A sheet of TiVO4 (+0.8% biaxial strain in its plane) was studied in DFT (PBEsol), where its magnetic moment equals 0.2 Bohr magnetons per atom.
Within DFT (PBEsol), monoclinic AgS (#15) (-1.6% biaxial strain in the (001) plane) is found to have an a of 5.955 Å, a length of lattice vector b of 4.161 Å, a cell parameter along the c axis of 6.309 Å, a D_calc of 6.197 g/cm^3, an average nearest-neighbor distance of 2.412 Å and a shortest bond length from S to its first coordination sphere of 2.412 Å.
Within r2SCAN meta-GGA, hexagonal La₂ScAlO₆ (#187) is found to have an electron effective mass m* of 1.00 m₀.
In the lab, PdS (P42/m) shows a volume of 17.08 Å³/atom (diffraction). Within DFT (PBE), PdS (P63mc) is found to have a V/N of 20 Å3/atom.